DFT results

Formula; Space group; Case; Method; Result; experiment
CuPt-ordered In0.5Ga0.5P; R3m, No. 160; +3% biaxial strain in the (10-10) plane; r²SCANh; calculated electronic band gap 1.17 eV; unstrained In0.5Ga0.5P (CuPt-ordered, R3m): band gap 1.85 eV (298 K, ordered alloy, smallest gap observed)
rhombohedral AgAlTe2; R-3m, No. 166; -; PET-OMat-S+D3(BJ) (machine-learned potential); volume 29.1 Å^3/atom; AgAlTe2 (I-42d): volume 29.31 Å³/atom (diffraction)
rhombohedral ordered Sn0.875Si0.125; R3m, No. 160; +1.5% biaxial strain in the (11-20) plane; PET-OMAD-S (machine-learned potential); "ΔE vs. the undeformed cell 3.580 meV/atom; direction-averaged in-plane stress σip (positive for tension) 1.161 GPa"; -
tetragonal TaNbCo4Al6; I4/mmm, No. 139; -; r²SCAN; electronic DOS in a window of about ±0.4 eV centered on the Fermi energy 0.485 states/eV per atom; -